{"formula": "GaAl4P4As", "sg": "I-4", "case": "tellurium-on-phosphorus substitution, sublattice concentration 1/16", "xc": "HSE06 hybrid DFT", "computed maximum bandgap in the neighbourhood of the Fermi energy [eV]": 2.072, "computed occupied-unoccupied gap [eV]": 0.000}
{"formula": "Cd7ZnSe5Te3", "sg": "P3m1", "case": "bromine-on-selenium substitution (site 3 of 5), sublattice concentration 1/15", "xc": "HSE06 hybrid DFT", "remark": "doubtful: the k-mesh, or the interpolation on it, may be too coarse", "computed maximum bandgap in the neighbourhood of the Fermi energy [eV]": 0.510}
{"formula": "Ba2IrO4", "sg": "P4/mmm", "case": "neutral barium vacancy, 28-atom supercell", "measured": "Ba2IrO4 (I4/mmm): band gap 0.11 eV (film, 295 K, optical absorption edge)", "xc": "r2SCAN meta-GGA", "remark": "not the ground state", "computed maximum bandgap in the neighbourhood of the Fermi energy [eV]": 0.236}
{"formula": "tantalum nitride (TaN)", "sg": "I41md", "case": "neutral tantalum vacancy, 36-atom supercell", "measured": "undoped TaN (ε, hexagonal B35): band gap 0 eV (a metal, no gap)", "xc": "HSE06 hybrid DFT", "computed maximum bandgap in the neighbourhood of the Fermi energy [eV]": 0.311, "computed occupied-unoccupied gap [eV]": 0.000}
{"formula": "YSc2In3N6", "sg": "P4mm", "case": "neutral scandium on the indium site (site 1 of 3), 48-atom supercell", "xc": "HSE06 hybrid DFT", "computed maximum bandgap in the neighbourhood of the Fermi energy [eV]": 1.460, "computed occupied-unoccupied gap [eV]": 1.460}
{"formula": "KAgSe", "sg": "P4/nmm", "case": "gold-on-silver substitution, sublattice concentration 1/8", "xc": "HSEsol", "remark": "doubtful", "computed maximum bandgap in the neighbourhood of the Fermi energy [eV]": 1.544, "computed occupied-unoccupied gap [eV]": 1.544}
{"formula": "stannite-type Cu2ZnGeTe4", "xc": "r2SCAN0", "remark": "doubtful", "computed maximum bandgap in the neighbourhood of the Fermi energy [eV]": 1.327}
{"formula": "Rb2NaIrCl6", "sg": "I4/m", "xc": "RS-DDH", "computed maximum bandgap in the neighbourhood of the Fermi energy [eV]": 4.517, "computed occupied-unoccupied gap [eV]": 4.517}
{"formula": "Cd6Se5Te", "sg": "Pmm2", "case": "neutral O interstitial, 24-atom cell", "xc": "TM", "computed maximum bandgap in the neighbourhood of the Fermi energy [eV]": 0.537, "computed occupied-unoccupied gap [eV]": 0.537}
{"formula": "SrCa2Te3", "sg": "P-3m1", "case": "I substituting for Te (next to 3 Ca and 3 Sr), 1 in 12", "xc": "HSE06 hybrid DFT", "computed maximum bandgap in the neighbourhood of the Fermi energy [eV]": 2.330, "computed occupied-unoccupied gap [eV]": 0.000}
{"formula": "SnP2O6F2", "sg": "P-3", "case": "germanium-on-phosphorus substitution, sublattice concentration 1/6", "xc": "rev-vdW-DF2", "computed maximum bandgap in the neighbourhood of the Fermi energy [eV]": 3.911, "computed occupied-unoccupied gap [eV]": 0.028}
{"formula": "Ga4Al4N7P", "sg": "Pm", "case": "neutral Ga vacancy (site 4 of 4), 32-atom cell", "xc": "HSE06 hybrid DFT", "remark": "doubtful: the moment doesn't fit the electron count, so bands are partly filled on this k-mesh", "computed maximum bandgap in the neighbourhood of the Fermi energy [eV]": 0.837, "computed occupied-unoccupied gap [eV]": 0.000, "net μ_spin per cell [μB]": 2, "maximum spin magnetic moment on a single atom [μB]": 0.553}